With r²SCAN, we obtain for UCd₂O₅ in C2/c, monoclinic ((001) in-plane biaxial strain of +3%) (remark: without LO-TO splitting) a top optical phonon of 705 cm⁻¹. Calculations on ordered Sn₁.₅Ge₁.₅Pb in R3m, rhombohedral with PET-MAD-S 1.6 (machine-learned potential) yield a bulk modulus of 45 GPa. With r²SCAN, we obtain for CrPt₄Cu₃ in I4/mmm, tetragonal a density of states within about 0.2 eV of the Fermi level of 0.554 states/eV per atom, a spin polarisation near the Fermi level of 21.24 % and a largest spin moment on one atom of 2.981 μB. Calculations on alpha-CsPbCl₃ ((001) in-plane biaxial strain of -3%) with MACE-MPA-0 (machine-learned potential) (remark: without LO-TO splitting) yield a top optical phonon of 155 cm⁻¹. With HSE, we obtain for ordered HgS₀.₇₅Te₀.₁₂₅Se₀.₁₂₅ in Pm, monoclinic a calculated smallest direct gap of 0.240 eV. Calculations on CsNa₂OCl in P4/mbm, tetragonal with MACE-MPA-0 (machine-learned potential) yield a volume of 25.7 Å³ per atom. With r2SCAN+rVV10, we obtain for MnCl₂ in Cmc2₁, orthorhombic a largest spin moment on one atom of 4.554 μB. Calculations on Zn₆S₃Se₂Te in R3m, rhombohedral with MS0 (remark: doubtful: it includes the strain energy of another functional's geometry) yield an energy of formation of -0.67 eV per atom. Calculations on ordered ScTe₀.₇₅Se₀.₂₅ in Cmmm, orthorhombic (uniaxial [100] strain of +2.4%) with rVV10 yield a volume of 25.1 Å³ per atom. Calculations on MgBeHg₂Te₄ in P3m1, trigonal with GGA-PBEsol yield a bulk modulus of 43 GPa. Calculations on Pb2Mg2SSe3 in P3m1 with HSE yield a volume of 31.0 Å³ per atom. With GGA-PBEsol, we obtain for K₅AuAs₂ in R3̄m, rhombohedral a volume of 31.3 Å³ per atom. When K5AuAs2 (P63/mmc) is measured, the volume is 34.15 Å³/atom (diffraction).